First-principles data

Formula, Space group, System, Functional, Remark, Result, experimental value
MoSSe, #156, "isolated sheet, 1L", rev-vdW-DF2, doubtful: it includes the strain energy of another functional's geometry, formation energy -0.78 eV/atom, -
Hf4Co7Ge6 (hafnium cobalt germanide), #229, "neutral antisite Hf on the Co sublattice (HfCo) (6-fold site), 34-site supercell", LAK, -, "near-Fermi-level density of states (DOS, window half-width ≈ 0.4 eV) 0.425 states/eV per atom", -
ordered SnSe0.5S1.5, #164, -, PBE+D3(BJ), -, a 7.421 Å; cell length c 5.874 Å, -
SnZnCTe (11-20) surface, #160, 3.8 Å slab, revPBE, -, calculated Eg 1.35 eV, -
TaNiAl2 intermetallic, #119, "(100) surface plane, 3.7 Å slab", EAM (force field), -, surface energy σ 1.28 J/m^2, -
ZnNiTe2, P-3m1, -, DFT-r2SCAN, -, "near-Fermi-level density of states (DOS, window half-width ≈ 0.2 eV) 0.585 states/eV per atom; mean Fermi speed 5.995 10⁵ m/s", -
ordered Zn0.75Cd0.25Cl2, #166, "isolated sheet, 1L", r²SCAN+D3(BJ), -, energy of cleavage 0.21 J/m^2, -
rubidium germanium chloride (100) surface, #11, 16.4 Å slab, SCAN, -, ionization potential 6.10 eV, -
fcc iridium, -, -, DFT-PBEsol, -, "near-Fermi-level density of states (DOS, window half-width ≈ 0.4 eV) 0.942 states/eV per atom; direction-averaged Drude plasma frequency 10.68 eV; bulk resistivity × MFP, directional mean 3.678 10⁻¹⁶ Ω m²", "Ir (Fm-3m): product of resistivity and mean free path 3.8 10⁻¹⁶ Ω m² (film, 295 K, by Fuchs' model, Fuchs-Sondheimer fit of resistivity against thickness)"
Mn2SbBi, P-6m2, "(11-20) surface, 6.3 Å film", DFT-PBE, -, magnetic moment 1.78 μB per atom, -
ordered PbS0.5Se0.5, #166, -, revPBE, -, calculated Eg 0.27 eV, "PbS0.5Se0.5 (alloy, Fm-3m): band gap 0.33 eV (300 K)"
ordered Sn0.5Ge0.5O2, #65, -, DFT-r2SCAN, -, calculated Eg 1.65 eV, -
zinc-blende AlAs, F-43m, -, r²SCAN+D3(BJ), -, V/N 22.6 Å³ per atom, volume 22.67 Å³/atom (diffraction)
ordered In0.5Ga0.5N (010) surface, #26, 11.7 Å slab, SevenNet-0 (machine-learned potential), -, surface energy σ 1.21 J/m^2, -
1T-nickel ditelluride, #164, "neutral Ni vacancy defect (VNi), 27-site supercell", rev-vdW-DF2, -, "near-Fermi-level density of states (DOS, window half-width ≈ 0.4 eV) 0.573 states/eV per atom", -
hexagonal La2O3, P-3m1, -, HSE06@PBE, -, calculated width of the largest electronic gap close to EF 5.592 eV; calculated highest occupied to lowest unoccupied eigenvalue gap 5.592 eV, "band gap 6.0 eV (indirect, approximate)"
corundum-type gallium(III) oxide, -, -, HSE06@PBE, -, calculated minimum direct band gap 4.610 eV, smallest direct gap 5.3 eV (α (corundum))
Ru2FeSi, Fm-3m, "(110) surface, 4.2 Å film", DFT-r2SCAN, -, "near-Fermi-level density of states (DOS, window half-width ≈ 0.2 eV) 0.867 states/eV per atom; spin polarization near the Fermi level 6.66 %; largest single-site spin moment (m_max) 3.244 μB", -
GdYGe2 (gadolinium yttrium germanide), #38, -, DFT-r2SCAN, -, V/N 23.1 Å³ per atom, -
MgCd2Cl6, P-31m, "sheet, 3 layers", r²SCAN+D3(BJ), -, calculated Eg 4.59 eV, -
yttrium orthoaluminate (11-20) surface, #167, 10.5 Å slab, HSEsol, -, calculated Eg 5.66 eV, -
CaAu2Cd, Fm-3m, "(110) surface, 9.7 Å film", r²SCAN+D4, -, calculated Eg 0.00 eV, -
ordered GeS0.25Se0.375Te0.375, #6, "neutral Te interstitial (Te(i)), 32-site supercell", HSE06@PBE, -, calculated width of the largest electronic gap close to EF 0.891 eV; calculated highest occupied to lowest unoccupied eigenvalue gap 0.891 eV, -
LaSO (110) surface, #64, 13.4 Å slab, DFT-PBE, -, E_vac − E_CBM 1.70 eV, -